compound, symmetry, case, experiment, functional, remark, result
C2ClNO, No. 2, under 0.5 GPa, -, N12-SX, -, calculated band gap 5.03 eV
BaPbSn2O6, Amm2, +0.5% biaxial strain in the (001) plane, -, DFT-r2SCAN, -, volume 14.1 Å³/atom
Ir5CoAl4, No. 123, "(001) biaxial strain, ε = -0.5%", -, DFT-PBEsol, -, density of states within about 0.2 eV of the Fermi level 0.513 states/eV per atom; spin polarisation near the Fermi level -58.32 %; largest spin moment on one atom 1.979 μB; magnetocrystalline anisotropy (positive for an easy axis) 0.250 meV/atom; magnetocrystalline anisotropy per volume (positive for an easy axis) 3.038 MJ/m³; orbital moment of the most magnetic element 0.025 μB
Rb2Na2Au2SbP, Pm, -, -, B1WC, -, calculated band gap 1.09 eV
Au6InSn2, No. 12, shear strain of +0.75% between the [100] and [010] directions, -, BEEF-vdW, -, density of states within about 0.2 eV of the Fermi level 0.349 states/eV per atom
Ti9Al3C2N, No. 164, "(10-10) biaxial strain, ε = -2.4%", -, MACE-MPA-0 (machine-learned potential), -, volume 13.8 Å³/atom
Au2ZnIn3, No. 224, -, -, DFT-PBEsol, -, lowest optical phonon at the zone centre (negative if imaginary) 37.11 cm⁻¹
Ti4TaAl5, No. 123, -, -, MACE-MPA-0 (machine-learned potential), -, elastic constant C44 113.3 GPa; Poisson's ratio (Hill average) 0.280; longitudinal speed of sound in a polycrystal 6.661 km/s; transverse speed of sound in a polycrystal 3.683 km/s; elastic Debye temperature 482.2 K
ordered W0.25Mo0.75S1.75Se0.25, No. 156, -, -, rVV10, -, shear modulus (Hill average) 35.94 GPa; Young's modulus (Hill average) 89.12 GPa; elastic constant C11 205.1 GPa; elastic constant C12 52.42 GPa; elastic constant C13 13.13 GPa
Hf2TiS6, No. 148, under 2 GPa, -, rev-vdW-DF2, -, onset of strong absorption (10 per μm) 1.208 eV; reflectance at 589 nm 44.87 %; refractive index at 589 nm 3.410; extinction coefficient at 589 nm 2.301; refractive index at 193 nm 2.191; extinction coefficient at 193 nm 1.755
PdAgZnIn, No. 216, -, -, DFT-PBEsol, -, density of states within about 0.2 eV of the Fermi level 0.279 states/eV per atom; mean Fermi velocity 12.45 10⁵ m/s; shear modulus (Hill average) 20.75 GPa; Young's modulus (Hill average) 59.00 GPa; elastic constant C11 132.2 GPa; elastic constant C12 122.9 GPa
NbCo3B2, P6/mmm, -, -, PBEsol+SOC, -, density of states within about 0.2 eV of the Fermi level 0.554 states/eV per atom
YCoAl4, Cmcm, -, -, PBEsol+SOC, -, calculated band gap 0.00 eV
ordered In0.25Al0.75Sb0.25As0.75, No. 25, -, -, DFT-PBEsol, doubtful, mean electronic relative permittivity 11.90; long-wavelength refractive index (mean over directions) 3.449
Hf6C, No. 162, -, -, DFT-HSE06, -, lowest optical phonon at the zone centre (negative if imaginary) 89.51 cm⁻¹
Ti2MoGe2Si4, No. 21, -, -, DFT (LDA), doubtful: it includes the strain energy of another functional's geometry, energy of formation -0.55 eV/atom
MgMnNi2N, No. 123, -, -, MACE-MPA-0 (machine-learned potential), without LO-TO splitting, top optical phonon 549 cm-1
ordered Hg0.75Cd0.25S0.5Se0.5, No. 35, -, -, DFT-r2SCAN, -, energy of formation -0.35 eV/atom
Ca3Fe2CuO8, No. 47, -, -, DFT-PBEsol, -, energy of formation -1.99 eV/atom
SrCaPd2O6, Amm2, -2.4% uniaxial strain along [010], -, TASK, doubtful, mean electron mass 1.52 m_e
wurtzite CdSe, P63mc, "+2.4% uniaxial strain along [1-100], other dimensions held", "unstrained CdSe (hexagonal, P63mc): band gap 1.7 eV", OFR2, -, calculated band gap 0.73 eV
BI3, No. 176, under 6 GPa, -, TASK, -, calculated smallest direct gap 2.842 eV
ordered AgAlSe0.5S1.5, No. 5, -, -, DFT-PBEsol, -, mean electron mass 0.19 m_e
TiCuB, R3m, -, -, PET-OMat-S (machine-learned potential), -, shear modulus (Hill average) 81.36 GPa; Young's modulus (Hill average) 206.3 GPa; energy relative to the P-3m1 structure 2.58 meV/atom; Poisson's ratio (Hill average) 0.268; longitudinal speed of sound in a polycrystal 6.673 km/s; transverse speed of sound in a polycrystal 3.756 km/s
CoTaMo4, No. 65, -, -, AM05, doubtful: it includes the strain energy of another functional's geometry, energy of formation 0.12 eV/atom
Li3AgF6, R3, -, -, DFT-PBEsol, "doubtful: a missing or small moment may come from starting with too little spin, or none", energy of formation -2.14 eV/atom
YPb2, Cmcm, -, volume 27.77 Å³/atom (diffraction), DFT-PBEsol, -, volume 27.5 Å³/atom
Au8In3Sn, No. 160, -, -, DFT-r2SCAN, -, volume 20.7 Å³/atom
HfNbAg, I4mm, on the lattice of HfZrAg, -, DFT-PBEsol, -, elastic constant C44 24.27 GPa
Li2Ga2SiS6, No. 9, -, -, DFT-HSE06, -, calculated band gap 3.66 eV
RhNi6Ag, P4/mmm, -, -, optPBE-vdW, doubtful: it includes the strain energy of another functional's geometry, energy of formation 0.13 eV/atom
K3RbCdP2, No. 160, -, -, DFT-r2SCAN, -, hole mass (harmonic mean over directions) 2.379 m_e